Simulation summary

When Sn<sub>3</sub>Pt<sub>2</sub>Mg (space group Pn-3m, No. 224) is calculated with r²SCAN, the bulk modulus is 111 GPa.
When PbInHf<sub>3</sub>B<sub>2</sub>N (space group R3m, No. 160) is calculated with r²SCAN, the bulk modulus is 117 GPa.
When BaSr7Cu4(NO4)(AsO4)7 (space group Pm) is calculated with r2SCAN+U, the bulk modulus is 65 GPa.
We ran r2SCAN+rVV10 on spinel In<sub>2</sub>CdSe<sub>4</sub> (space group Fd-3m, No. 227) and found that its bulk modulus is 63 GPa.
When SrLa22ThOTe47 (space group P1) is calculated with r²SCAN, the bulk modulus is 47 GPa.
We ran r²SCAN on orthorhombic SiAs2 (space group Pbam) and found that its bulk modulus is 18 GPa.
When Sn<sub>3</sub>Al<sub>3</sub>Ir<sub>8</sub>Ta<sub>8</sub>Li<sub>3</sub>Ge<sub>2</sub> (space group R3m, No. 160) is calculated with r²SCAN, the bulk modulus is 198 GPa.
When SrBa<sub>3</sub>C<sub>6</sub> (space group Pm, No. 6) is calculated with r2SCAN+rVV10, the bulk modulus is 54 GPa.
When W<sub>4</sub>Hf<sub>9</sub>Se (space group P6<sub>3</sub>/mmc, No. 194) is calculated with r²SCAN, the bulk modulus is 141 GPa.
When Cu<sub>3</sub>Se<sub>8</sub> (space group R-3, No. 148) is calculated with r²SCAN, the bulk modulus is 52 GPa.
When Ga<sub>3</sub>Ta<sub>2</sub>Zr<sub>3</sub>C (space group P6<sub>3</sub>/mcm, No. 193) is calculated with GGA-PBEsol, the bulk modulus is 160 GPa.
We ran r2SCAN+rVV10 on ScTlTe<sub>2</sub> (space group R-3m, No. 166) and found that its bulk modulus is 39 GPa.
We ran r²SCAN on AlNdCaO<sub>4</sub> (space group Cmcm, No. 63) and found that its bulk modulus is 174 GPa.
We ran r²SCAN on W<sub>7</sub>Na<sub>16</sub>TeO<sub>32</sub> (space group P-43m, No. 215) and found that its bulk modulus is 60 GPa.
When CuPt-ordered Ga<sub>2</sub>AsP is calculated with r²SCAN, the bulk modulus is 80 GPa.
We ran r²SCAN on Be2TeSe (space group Pna21) and found that its bulk modulus is 68 GPa.
We ran r²SCAN on Ca<sub>2</sub>Se<sub>3</sub>O<sub>8</sub> (space group P-1, No. 2) and found that its bulk modulus is 40 GPa.
When CaK<sub>4</sub>F<sub>6</sub> (space group R-3c, No. 167) is calculated with r²SCAN, the bulk modulus is 32 GPa.
When KW4N6 (space group Pmm2) is calculated with r²SCAN, the bulk modulus is 153 GPa.
When Pd4ZnAs (space group Pnma) is calculated with r²SCAN, the bulk modulus is 156 GPa.
We ran r2SCAN+rVV10 on BaC2S2O6F6 (space group C2/c) and found that its bulk modulus is 16 GPa.
When KAuTe (space group P63/mmc) is calculated with r2SCAN+rVV10, the bulk modulus is 34 GPa.
When Pd<sub>2</sub>Ir<sub>3</sub>Mn<sub>2</sub> (space group I4/mmm, No. 139) is calculated with r²SCAN, the bulk modulus is 210 GPa.
We ran r²SCAN on HgZn6BeTe8 (space group P-42m) and found that its bulk modulus is 50 GPa.
When Ta<sub>5</sub>Sb<sub>4</sub> (space group I4/m, No. 87) is calculated with r²SCAN, the bulk modulus is 111 GPa.
When Pt<sub>12</sub>MgTm<sub>3</sub> (space group P4/mmm, No. 123) is calculated with r²SCAN, the bulk modulus is 201 GPa.
When Zr6SiBr8Cl4 (space group P-1) is calculated with r²SCAN, the bulk modulus is 24 GPa.
When PtIrOsMo (space group P2/m, No. 10) is calculated with LDA, the bulk modulus is 368 GPa.
When Ce<sub>6</sub>SiO<sub>12</sub> (space group R-3, No. 148) is calculated with GGA-PBEsol, the bulk modulus is 156 GPa.
When Al<sub>2</sub>PdSc<sub>3</sub> (space group Fd-3m, No. 227) is calculated with r²SCAN, the bulk modulus is 95 GPa.
We ran r2SCAN+rVV10 on As2Te3 (space group Cm) and found that its bulk modulus is 21 GPa. In experiments on As2Te3 (C2/m), the bulk modulus is 24 GPa (powder, high-pressure X-ray diffraction).
We ran r²SCAN on OsIr<sub>5</sub>La<sub>12</sub>O<sub>36</sub> (space group P-1, No. 2) and found that its bulk modulus is 82 GPa.